Calculated properties

According to HSE, HfTe (P63mc, no. 186) has a calculated band gap of 0.00 eV.
At the r²SCAN level, RaPbTeO6 (P312) shows a calculated band gap of 2.24 eV.
At the HSE level, PbSnGe2Si8 (P1, no. 1) (ε_biax = +2.4% in the (010) plane) shows a calculated band gap of 0.51 eV.
According to LAK, ordered Sc0.5Al0.5N (R-3m, no. 166) ([1-100]–[11-20] shear strain: +6.75%) has a calculated band gap of 1.22 eV.
According to r²SCAN, Si2Ge3C (Imm2, no. 44) (ε_biax = +1% in the (001) plane) has a calculated band gap of 0.00 eV.
According to GGA-PBEsol, Cu3AuZn4 (P4/mmm) (on the lattice of Pt3AuZn4) has a calculated band gap of 0.00 eV.
According to r²SCAN, monoclinic copper germanium sulfide (ε_biax = -0.75% in the (001) plane) has a calculated band gap of 0.46 eV. In experiments on unstrained Cu2GeS3 (Cc), the band gap is 1.59 eV (exciton photoluminescence).
According to GGA-PBEsol, Ta4Sr2Ca3Ba3O18 (P-6, no. 174) has a calculated band gap of 3.88 eV.
At the QSGW level, SrNbNO2 (P4mm) (+3% shear strain between [100] and [001]) shows a calculated band gap of 3.83 eV. Measurements on unstrained SrNbNO2 (alloy, I4/mcm) find a band gap of 1.9 eV (optical absorption edge).
At the HSE level, ZnPt2Sc (I4/mmm, no. 139) (uniaxially strained by -0.75% along [100]) shows a calculated band gap of 0.00 eV.
According to HSE, Ir2YMgGe2 (P-3m1, no. 164) has a calculated band gap of 0.00 eV.
According to HSE06+D3(BJ), GaBP2 (R3m, no. 160) has a calculated band gap of 1.13 eV.